Calculated properties

Sc2TaNbN4 [P-6m2], P-6m2 order with 20% unlike pairs
functional: PET-OMAD-S (machine-learned potential)
volume: 10.7 Å³/atom

t-O2Zr
functional: vdW-DF-cx
volume: 11.2 Å³/atom
measured: volume 11.16 Å³/atom (diffraction)

CdZnSSe [P3m1], at 4 GPa
functional: LDA
volume: 21.5 Å³/atom

tetragonal GeO8Si2Zr [I-4m2]
functional: SevenNet-0 (machine-learned potential)
volume: 10.5 Å³/atom

CaInAs [P63/mmc]
functional: GGA-PBE
volume: 26.4 Å³/atom

cubic CoCuO8Rh4 [F-43m]
functional: GGA-PBEsol
volume: 10.8 Å³/atom

rhombohedral Al2SSe [R3m], at p = 6 GPa
functional: PBE+D3(BJ)
volume: 20.3 Å³/atom

rhombohedral Pb2STe [R-3m]
functional: SCAN
volume: 30.1 Å³/atom